SevenNet-l3i5 (machine-learned potential) predicts that GdZnPb (space group P63/mmc) (remark: doubtful: it relaxed to a cell whose proportions differ from the given one's by over 8%) has a K$_{0}$ of 52 GPa. DFT-r2SCAN gives CdPb$_{2}$Sn$_{2}$Te$_{5}$ (space group P4mm) an a-axis length of 4.451 Å, a unit-cell parameter c of 16.02 Å, a calculated density of 7.335 g/cm³ and an average nearest-neighbor distance ⟨d$_{NN}$⟩ of 3.111 Å. rev-vdW-DF2 predicts that BN$_{2}$Sb (space group R32) (pressure: 12 GPa) has an a-axis length of 4.938 Å, a unit-cell parameter c of 21.90 Å, a calculated density of 5.189 g/cm³, an average nearest-neighbor distance ⟨d$_{NN}$⟩ of 1.604 Å and a ⟨d⟩ from the Sb site to its 3 NNs of 2.088 Å. DFT-PBE predicts that La$_{3}$N$_{5}$Sc$_{2}$ (space group C2/m) has a theoretical band gap of 0.00 eV. DFT-PBEsol gives Li2TaNbO6 (space group Amm2) a minimum optical phonon frequency ω$_{min}$ at the Γ point (imaginary modes negative) of 60.68 cm-1, a direction-averaged optical dielectric constant of 3.359 and a static refractive index n(0) averaged over directions of 1.833. DFT-PBE gives Hg$_{2}$MgSeTe$_{2}$ (space group P3m1) a modulus of rigidity (Hill average) of 12.61 GPa, a modulus of elasticity (Hill average) of 33.88 GPa, an elastic constant C$_{11}$ of 56.56 GPa, an elastic constant C$_{12}$ of 28.34 GPa, an elastic constant C$_{13}$ of 23.77 GPa and an elastic constant C$_{33}$ of 60.44 GPa. WC predicts that a sheet of Ge2SSe has a theoretical min. direct gap of 1.089 eV. DFT-PBEsol predicts that marcasite iron ditelluride has a V/N of 20.4 Å³/atom. As measured, it has a volume of 21.44 Å³/atom (diffraction). PBE+U gives Gd$_{4}$InIr (space group F$\bar{4}$3m) a maximum spin magnetic moment on a single atom of 7.030 Bohr magnetons. DFT-PBEsol gives Cs2Pb2Br3I3 (space group Cmmm) (+1.5% biaxial strain in the (010) plane) a hole conductivity effective mass (directional harmonic mean) of 0.161 mₑ, a strain energy of 2.938 meV/atom and a mean biaxial stress (tension positive) of 0.672 GPa. DFT (LDA) gives CoCu (space group P$\bar{6}$m2) a net spin moment of 0.72 μB per atom. LAK gives Au (gold) (space group Fm$\bar{3}$m) a K$_{0}$ of 100 GPa. Measurements on it find a bulk modulus of 173.2 GPa (298 K, isothermal). vdW-DF-cx gives LaYSc2O6 (space group Cm) (+2% biaxial strain in the (001) plane, other dimensions held) a theoretical min. direct gap of 3.465 eV. SCAN gives O$_{6}$PbSn$_{2}$Sr (space group I$\bar{4}$2m) (uniaxial strain ε = +1% along [001]) a theoretical min. direct gap of 2.128 eV. DFT-PBEsol gives O$_{4}$RuV (space group Cmmm) (pressure: 5 GPa) a V/N of 9.8 Å³/atom. DFT-PBE gives AgAl$_{2}$Mn (space group P4/mmm) (using the Al$_{2}$MnCu cell parameters) a net spin moment of 0.34 μB per atom. RPBE predicts that Co$_{3}$Cu$_{3}$Sn$_{2}$ (space group R3m) (using the Co$_{3}$Au$_{3}$Sn$_{2}$ cell parameters) has a net spin moment of 0.53 μB per atom. DFT-PBE predicts that a nanosheet of HfSe$_{2}$Te$_{2}$Zr (ε$_{biax}$ = +1.6% in plane) has a WF of 4.81 eV. DFT-PBEsol predicts that a nanosheet of S$_{8}$TiV$_{2}$Zr has a net spin moment of 0.17 μB per atom. LDA+SOC gives a two-dimensional (2D) nanosheet of ReMo2S3Se3 (isotropic in-plane strain of +0.75%) (remark: doubtful) a WF of 4.47 eV. PBE0@PBE predicts that FLaMg$_{2}$Te$_{3}$ (space group P$\bar{6}$m2) (+0.8% (0001) biaxial strain) has a theoretical band gap of 3.29 eV. SevenNet-0 (machine-learned potential) predicts that MnGeN$_{2}$ (manganese germanium nitride) (space group P3m1) (+2% (0001) biaxial strain) (remark: not the ground state) has a strain energy of 4.133 meV/atom and a mean biaxial stress (tension positive) of 2.765 GPa. GW (G₀W₀@PBE) gives LiNbO$_{3}$ (lithium niobate) (space group R3m) (remark: doubtful: differences from other cells or methods may come from unequal k-meshes, smearings or other settings) a theoretical band gap of 4.36 eV. Experiment gives LiNbO3 (trigonal, R3c) a band gap of 4.0 eV. DFT-PBE gives YSc2Al2N5 (space group R3m) (+1.5% biaxial strain in the (10-10) plane, other dimensions held) (remark: doubtful: the gap is so narrow that the bands may be inverted) a hole conductivity effective mass (directional harmonic mean) of 0.407 mₑ.